Calculated properties

With hybrid DFT (HSE06), we obtain for KCsClI (space group P4/mmm) a theoretical direct gap Eg,dir of 5.058 eV. With HSE06+D3(BJ), we obtain for vacancy-ordered double perovskite rubidium hexaiodopalladate (under uniaxial strain of +3% in the [111] direction, other dimensions fixed) a theoretical direct gap Eg,dir of 0.492 eV. Calculations on antiperovskite Sr3NP (space group Pm-3m) with DFT (PBE) yield a theoretical direct gap Eg,dir of 0.546 eV. With DFT (r2SCAN), we obtain for zinc-blende ZnTe a theoretical direct gap Eg,dir of 1.659 eV. In experiments on it, the band gap is 2.26 eV (cubic, 300 K). Calculations on Sc2BN3 (space group P-3m1) with PW91 (remark: doubtful: the gap is so narrow that the bands may be crossed or inverted) yield a theoretical direct gap Eg,dir of 1.638 eV. With DFT (r2SCAN), we obtain for CsRbPdIBr5 (space group Imm2) (shear strain of +4.5% between the [010] and [100] directions) a theoretical direct gap Eg,dir of 0.432 eV. Calculations on ordered In0.75Ga0.25Se (space group Pm) (under uniaxial strain of -3.6% in the [100] direction, other dimensions fixed) with HSE06@PBE yield a theoretical direct gap Eg,dir of 1.240 eV. Calculations on ordered Sn0.5Si0.5O2 (space group Cmmm) ((010)-plane biaxial strain: -0.75%) with PBE0@PBE yield a theoretical direct gap Eg,dir of 4.963 eV. With PBE+D4, we obtain for S (space group P3121) (at 1.5 GPa) a theoretical direct gap Eg,dir of 1.821 eV. With HSE03, we obtain for La2ScAlO6 (space group P4/mmm) (at a pressure of 5 GPa) a theoretical direct gap Eg,dir of 4.169 eV. Calculations on titanium dioxide (TiO2) (space group P4_2/nmc) with hybrid DFT (HSE06) yield a theoretical direct gap Eg,dir of 4.099 eV. In the lab, TiO2 (anatase, I41/amd) shows a smallest direct gap of 3.5 eV. Calculations on ordered Hf0.5Zr0.5O2 (space group P-4m2) (at a pressure of 3 GPa) with GW (G₀W₀@PBE) yield a theoretical direct gap Eg,dir of 6.055 eV. Calculations on α-Al2O3 (space group R-3c) with DFT (PBE) yield a theoretical direct gap Eg,dir of 5.806 eV. In the lab, it shows a band gap of 8.7 eV (hR10, ceramic, >99% purity). Calculations on wurtzite copper(I) iodide (space group P6_3mc) (+2% uniaxial deformation along [0001]) with GFN1-xTB (tight binding) yield a theoretical direct gap Eg,dir of 2.646 eV. As measured, unstrained CuI (sphalerite, F-43m) has a band gap of 3.06 eV (298 K). Calculations on GeHfO4 (space group P-42_1m) with GW (G₀W₀@PBE) yield a theoretical direct gap Eg,dir of 4.309 eV. With HSEsol, we obtain for YGaAl2N4 (space group P3m1) (under uniaxial strain of -3% in the [0001] direction, other dimensions fixed) a theoretical direct gap Eg,dir of 3.733 eV. With PBE0, we obtain for lanthanum tantalate (LaTaO4) (space group P-4m2) a theoretical direct gap Eg,dir of 4.768 eV. Calculations on InScO3 (space group R32) with DFT (PBEsol) yield a theoretical direct gap Eg,dir of 3.111 eV. Calculations on pyrite-type zinc diselenide (space group Pa-3) (under uniaxial strain of -3% in the [110] direction, other dimensions fixed) with DFT (PBEsol) yield a theoretical direct gap Eg,dir of 0.661 eV. Calculations on ordered W0.75Mo0.25SSe (space group Pm) with GFN1-xTB (tight binding) yield a theoretical direct gap Eg,dir of 1.526 eV. With GW (G₀W₀@PBEsol), we obtain for w-aluminum nitride (+1.5% (0001) biaxial strain, out-of-plane dimension fixed) a theoretical direct gap Eg,dir of 5.430 eV. In experiments on unstrained AlN (hexagonal, P63mc), the band gap is 6.0 eV. Calculations on Ge2As2Te5 (space group P-3m1) with HSE06@PBE yield a theoretical direct gap Eg,dir of 0.618 eV. Calculations on copper(I) chloride (CuCl) (space group P4/nmm) with hybrid DFT (HSE06) yield a theoretical direct gap Eg,dir of 1.757 eV. Experiment gives CuCl (F-43m) a band gap of 3.39 eV (2 K). Calculations on Zn2SnGeO6 (space group R3) (-1.5% biaxial strain in the (0001) plane) with HSE06@PBE yield a theoretical direct gap Eg,dir of 3.032 eV. Calculations on LuSiGeNbO8 (space group I-4m2) with DFT-LDA (remark: doubtful) yield a theoretical direct gap Eg,dir of 3.237 eV. With GW (G₀W₀@PBE), we obtain for ordered GeS0.5Se0.5 (space group Pmn2_1) (-1% uniaxial deformation along [100]) a theoretical direct gap Eg,dir of 1.416 eV. In experiments on unstrained GeS0.5Se0.5 (alloy, Pnma), the smallest direct gap is 1.38 eV (polarised absorption and photoreflectance). With HSE06@PBE, we obtain for PbMg3Se2Te2 (space group Cm) a theoretical direct gap Eg,dir of 2.720 eV. With LAK, we obtain for ordered GaP0.5As0.5 (space group Cm) (cell parameters taken from In2PAs) a theoretical direct gap Eg,dir of 0.157 eV. Measurements on GaP0.5As0.5 (alloy, F-43m) find a smallest direct gap of 2.04 eV (polycrystal, 1e+17 carriers per cm³, 300 K, electroreflectance). With HSE06@PBE, we obtain for Na2Li2OS (space group R3m) a theoretical direct gap Eg,dir of 3.350 eV. With optB88-vdW, we obtain for aluminum niobate (AlNbO4) (space group P-4m2) a theoretical direct gap Eg,dir of 2.092 eV. Calculations on ordered In0.5Ga0.5P0.5As0.5 (space group R3m) (+1% (0001) biaxial strain, out-of-plane dimension fixed) with hybrid DFT (HSE06) yield a theoretical direct gap Eg,dir of 0.643 eV. With mBJ, we obtain for ordered LiTa0.5Nb0.5O3 (space group R3) (+2.4% uniaxial deformation along [0001]) a theoretical direct gap Eg,dir of 4.379 eV.